DFT results

GW (G0W0 from PBE) predicts that the bismuth telluride Bi$_{2}$Te$_{3}$ [#166] (+1% biaxial strain in the (0001) plane, other dimensions held) has a theoretical bandgap energy of 0.4 eV. In the lab, unstrained Bi2Te3 (rhombohedral tetradymite, R-3m) shows a band gap of 0.17 eV.